We ran r²SCAN+rVV10 on Hf2TlBTe2(0001) surface [P-3m1] and found that its surface energy σ is 0.36 J m-2.
When Ti2HfC2As [P63/mmc] is calculated with r2SCAN, the formation enthalpy is -1.05 eV per atom.
When CuCrO4 [P-1] is calculated with r²SCAN+U+rVV10, the volume is 11.6 Å^3/atom.
Experiment gives ScN (B1, Fm-3m) a density of 4.21 g/cm³. Experiment gives ScN (rock-salt, Fm-3m) a cohesive energy of 6.7 eV per atom. When ScN [P63/mmc] is calculated with r2SCAN, the D_calc is 4.29 g/cm3 and the cohesion energy is 6.46 eV per atom.
When TiB3O6 [C2/c] is calculated with r2SCAN, the net magnetization is 0.00 Bohr magnetons per atom.
When Cu5La6Sb8(121) surface [P2221] is calculated with r2SCAN, the surface energy σ is 0.91 J m-2.
We ran r2SCAN on Pt2Fe3La(30-31) surface [P6/mmm] and found that its surface energy σ is 1.52 J m-2.
When the (102) surface of MnFe6Co [P4/mmm] is calculated with r2SCAN, the workfunction is 4.22 eV.
We ran r²SCAN+rVV10 on the (0001) surface of Ca7Cd4Sb4Te5 [P-3m1] and found that its surface energy σ is 0.60 J m-2.
When BeMgF4 [I-4] is calculated with r²SCAN+U, scaled to measurement, the Eem(Mn²⁺) from r²SCAN+U is 2.55 eV.
When Hf3SiC2 [P63/mmc] is calculated with r2SCAN, the formation enthalpy is -0.95 eV per atom.
We ran r2SCAN on Zr6SiBr8Cl4(001) surface [P-1] and found that its ionization potential (IP) is 3.70 eV.
When PbCa3S4 [P21/m] is calculated with r2SCAN, the formation enthalpy is -2.00 eV per atom.
When KS9 [C2] is calculated with HSE06, the theoretical bandgap energy is 2.11 eV.
We ran HSE06+D3 on CuPt-ordered GaAlAs2 [R3m] and found that its formation enthalpy is -0.48 eV per atom.
As measured, YRh4B4 (P42/nmc) has a volume of 11.59 Å³/atom (diffraction). When YRh4B4 [P42/nmc] is calculated with r2SCAN, the volume is 11.6 Å^3/atom.
When Os4Ti5 [P-3m1] is calculated with r2SCAN, the formation enthalpy is -0.71 eV per atom.
When IrKS2 [P-3m1] is calculated with r2SCAN, the incompressibility is 79 GPa.
When NaMg2Al2PTe4 [P21] is calculated with r2SCAN, the shear modulus of elasticity is 16 GPa and the Young's modulus of elasticity is 42 GPa.
When MoY7Si8O28(001) surface [P1] is calculated with r2SCAN, the surface energy σ is 1.11 J m-2.
We ran r2SCAN on Nb6Mg3O11(0001) surface [P-3m1] and found that its surface energy σ is 1.62 J m-2.
We ran r²SCAN+rVV10 on Bi2Ca6S9 [Cmcm] and found that its incompressibility is 63 GPa.
We ran r2SCAN on Al4Rh5Mo31 [P4/nmm] and found that its volume is 15.2 Å^3/atom.
When Al2Ag6Ta(001) surface [P4/nmm] is calculated with the study of adsorption in HSE06+D4 (starting from r²SCAN's structures), the E_ads(O) from HSE06+D4 is 1.38 eV.